PBE predicts that ordered Ge0.25Si0.75 [R3m] (at 4 GPa) has a wavenumber of the lowest-lying optical phonon at the Brillouin zone centre (negative if imaginary) of 87.76 cm-1.
PET-MAD-S 1.6+D3(BJ) (machine-learned potential) gives beta-Ge3N4 [P6_3/m] (+0.5% uniaxial strain along [1-100]) a strain energy Es of 0.156 meV/atom and a uniaxial tensile stress (negative in compression) of 0.948 GPa.
Experiment gives TaS2 (P63/mmc) a plasma energy of 2.98 eV (single crystal, in the basal plane, in-plane reflectivity). vdW-DF-cx predicts that 3R-TaS2 has a DOS within ~0.2 eV of EF of 0.746 states/eV per atom, an average electron speed at the Fermi level of 2.752 10⁵ m/s, a direction-averaged ωp of 3.037 eV, a basal-plane Drude plasma energy ħω_p of 3.691 eV, an intraband plasma energy for polarisation parallel to the c axis of 0.656 eV and a product of resistivity and electron mean free path, averaged over directions of 16.17 10⁻¹⁶ Ω m².
Measurements on unstrained BaTiO3 (P4mm) find a band gap of 3.23 eV. B3LYP predicts that tetragonal BaTiO3 [P4mm] (-1.5% biaxial strain in the (100) plane) has a calculated Eg of 3.55 eV.
LDA predicts that CuSbPBr [P3m1] (on the lattice of CuSbPI) has a calculated Eg of 0.17 eV.
PBE+D3 gives Ca5ZnO6 [P-6m2] (+3% biaxial strain in the (0001) plane) a conduction-band effective mass of 0.46 m_e.
HSE06@PBE gives Zn2AsBr [P2] (+1.6% biaxial strain in the (001) plane, other dimensions held) a calculated Eg of 1.18 eV.
GFN1-xTB (tight binding) gives InGa2N3 [P3m1] (-1.2% uniaxial strain along [1-100]) a volume per atom of 14.2 Å3/atom.
PBE predicts that MgHg3S3Se [Pm] (+1% biaxial strain in the (001) plane) has a lattice parameter along the a axis of 7.001 Å, a unit-cell parameter b of 4.289 Å, a c-axis lattice parameter of 7.229 Å, a calculated density of 6.129 g/cm^3, a nearest-neighbor distance averaged over all atoms of 2.564 Å and a minimum distance from Hg to its nearest neighbors of 2.589 Å.
SevenNet-0 (machine-learned potential) predicts that FeCo2 [C2/m] (-0.75% uniaxial strain along [001]) has a volume per atom of 11.1 Å3/atom.
rev-vdW-DF2 predicts that Pb2InVO6 [Pmm2] (+2% biaxial strain in the (001) plane, other dimensions held) has a nearest-neighbor distance averaged over all atoms of 1.991 Å, a minimum distance from O to its nearest neighbors of 1.648 Å and a distance from oxygen to the furthest atom in its first coordination sphere of 2.367 Å.
LDA predicts that GeBiSbSe4 [R3m] (+1.5% biaxial strain in the (0001) plane, other dimensions held) has a DOS within ~0.2 eV of EF of 0.370 states/eV per atom.
mBJ gives Al3P2As [P3m1] (-3.6% biaxial strain in the (0001) plane) a calculated Eg of 1.57 eV.
Experiment gives unstrained MnNiO3 (R-3) a saturation moment per atom of 0.152 μB (0 K). PBE predicts that ilmenite-type MnNiO3 [R-3] (+3% uniaxial strain along [1-100]) (remark: not the ground state) has a net magnetic moment μ of 1.00 Bohr magnetons per atom.
PBEsol gives Al6P5As [P3m1] (-1% biaxial strain in the (0001) plane) a strain energy Es of 2.483 meV/atom and a ⟨σ∥⟩ (tension positive) of -1.875 GPa.
When unstrained Ba2YNbO6 (Fm-3m) is measured, the band gap is 3.8 eV (powder, diffuse reflectance). PBE gives Ba2YNbO6 [Fm-3m] (on the lattice of Ba2ScNbO6) a calculated direct gap Eg,dir of 3.183 eV.